## Ge₃Si₇Sn₂ (P3m1, No. 156)
SevenNet-0 (machine-learned potential) results
shear modulus (Hill average): 26.66 GPa
Young's modulus (Hill average): 70.21 GPa
elastic constant C11: 98.30 GPa
elastic constant C12: 45.06 GPa
elastic constant C13: 41.94 GPa
elastic constant C33: 121.6 GPa

## AlIn₂N₃ (P3m1, No. 156)
GGA-PBEsol results
bulk modulus: 152 GPa

## MoN₂Zr (Pmm2, No. 25)
GGA-PBEsol results
density: 8.244 g/cm³
mean distance to the nearest neighbour: 2.195 Å
lattice constant a: 2.858 Å
lattice constant b: 2.956 Å
lattice constant c: 5.131 Å
mean distance from the Zr site to its 6 nearest neighbours: 2.262 Å

## MnGeO3 (R3c)
GGA-PBEsol results
remark: not the ground state
formation energy: -1.47 eV per atom

## GeSi₅ (Imm2, No. 44)
GGA-PBEsol results
remark: without LO-TO splitting
highest zone-center phonon: 500 cm⁻¹

## N₂TaV (P6̄, No. 174), [11̄00]–[112̄0] shear strain: +3.6%
GGA-PBEsol results
density of states within about 0.4 eV of the Fermi level: 0.235 states/eV per atom
energy relative to the unstrained cell: 6.322 meV/atom
shear stress: 5.452 GPa

## CoNiAl2 (P4/mmm)
SCAN results
magnetic moment: 0.20 μB per atom

## titanium(IV) oxide (Fd3̄m, No. 227)
GGA-PBEsol results
density: 1.826 g/cm³
mean distance to the nearest neighbour: 1.807 Å
lattice constant a: 8.344 Å
mean distance from the Ti site to its 4 nearest neighbours: 1.807 Å
experiment: TiO2 (rutile, P42/mnm): density = 4.25 g/cm³ (from X-ray cell)

## HfNiSi (F4̄3m, No. 216), under uniaxial strain of +0.75% in the [001] direction
GGA-PBEsol results
remark: without LO-TO splitting
highest zone-center phonon: 311 cm⁻¹

## Ni₂Pd₂Pt₃ (R3m, No. 160)
GGA-PBEsol results
calculated band gap: 0.00 eV

## Co₄F₃Li₃O₄ (I4/mmm, No. 139), under biaxial strain of +2% in the (001) plane
GGA-PBE results
lattice constant a: 3.020 Å
lattice constant c: 28.84 Å
density: 4.768 g/cm³
mean distance to the nearest neighbour: 2.005 Å
shortest distance from Co to its first shell of neighbours: 2.035 Å
longest distance from Co to its first shell of neighbours: 2.241 Å

## MgO₄Zn₃ (Cc, No. 9), under biaxial strain of -1% in the (001) plane
r²SCAN results
volume: 11.7 Å³ per atom

## manganese monotelluride (P6₃/mmc, No. 194), under biaxial strain of +0.5% in the (112̄0) plane
GGA-PBEsol results
volume: 21.6 Å³ per atom
experiment: unstrained MnTe (P63/mmc): volume = 25.08 Å³/atom (diffraction)

## CsPbBrCl2 (P4/mmm), +0.75% uniaxial strain along [001]
GGA-PBEsol results
hole mass (harmonic mean over directions): 0.165 m_e
energy relative to the unstrained cell: 0.284 meV/atom
uniaxial stress, positive in tension: 0.380 GPa

## ZnNi2O4 (Fd-3m), +2% biaxial strain in the (111) plane, other dimensions held
GGA-PBEsol results
calculated band gap: 0.00 eV

## Fe₄Ir₂NiPt (C2/m, No. 12)
GGA-PBEsol results
magnetic moment: 1.44 μB per atom